Calculated properties

Compound & Symmetry & Case & Theory & Remark & Result & observed \\
\hline
Ba$_3$Mo$_2$O$_7$ & I4/mmm & - & GGA-PBEsol & - & formation enthalpy -2.5 eV/atom & - \\
Ag$_3$CuIn$_8$ & C222 & (001) biaxial strain, ε = -1.5% & r²SCAN & - & unit-cell parameter a 5.451 Å; unit-cell edge length b 9.539 Å; c 9.795 Å; ρ$_{calc}$ 8.515 g/cm^3; mean distance to the closest neighbouring atom 2.833 Å; shortest In–neighbor distance in the first coordination shell 2.870 Å & - \\
rock-salt PbTe & Fm-3m & +1.2% uniaxial strain along [001] & DFT-LDA & - & strain energy E$_s$ 1.897 meV atom⁻¹; axial stress under uniaxial loading (tensile positive) 1.535 GPa & - \\
CdZn$_2$Se$_3$ & P3m1 & +1.5% [11-20] uniaxial strain & GGA-PBE & without LO-TO splitting & ω$_{max}$(Γ) 225 1/cm & - \\
Cs3AgO & P63/mmc & - & DFT-LDA & - & stiffness matrix element C33 34.84 GPa; stiffness matrix element C44 1.87 GPa; Poisson's ratio from the Hill-averaged bulk and shear moduli 0.326; speed of sound (longitudinal, polycrystalline) 2.038 km/s; shear sound speed (polycrystalline) 1.037 km/s; θ$_D$ from elastic constants 105.5 K & - \\
Au$_3$Pd$_2$Cu$_2$Al$_2$ & P3m1 & - & GGA-PBEsol & - & unit-cell parameter a 4.328 Å; c 8.226 Å; ρ$_{calc}$ 12.25 g/cm^3; mean distance to the closest neighbouring atom 2.577 Å; shortest Au–neighbor distance in the first coordination shell 2.564 Å; maximum distance from Au to its first-shell neighbors 3.108 Å & - \\
rock-salt LiCl & - & pressure: 3 GPa & DFT-LDA & - & mean atomic volume 14 Å³/atom & LiCl (Fm-3m) at ambient pressure: volume = 17.00 Å³/atom (diffraction) \\
RuCoB & Fmmm & - & PET-OMat-S (machine-learned potential) & - & mean atomic volume 10 Å³/atom & - \\
Zr$_4$IrCu$_3$ & P4/mmm & - & MACE-MPA-0 (machine-learned potential) & - & mean atomic volume 18 Å³/atom & - \\
BaCdSn$_2$ & Amm2 & - & LAK & - & density of states within about 0.2 eV of the Fermi energy 0.400 states/eV per atom & - \\
Mg$_2$ZnO$_3$ & P-3m1 & - & GGA-PBEsol & - & static dielectric constant 14 & - \\
Zn3S2Te & P3m1 & - & GGA-PBEsol & - & calculated E$_g$ (direct) 0.313 eV & - \\
Ta$_2$WGe$_6$ & C222 & - & r²SCAN & doubtful: it includes the strain energy of another functional's geometry & formation enthalpy -0.1 eV/atom & - \\
Ta3Nb5N8 & Pm & at 4 GPa & GGA-PBE & - & density of states within about 0.4 eV of the Fermi energy 0.194 states/eV per atom & - \\
CuZn & R-3m & - & GGA-PBEsol & - & mean atomic volume 12 Å³/atom & CuZn (Pm-3m): volume = 12.77 Å³/atom (diffraction) \\
HfSeTe & P3m1 & - & DFT-LDA & - & mean atomic volume 26 Å³/atom & - \\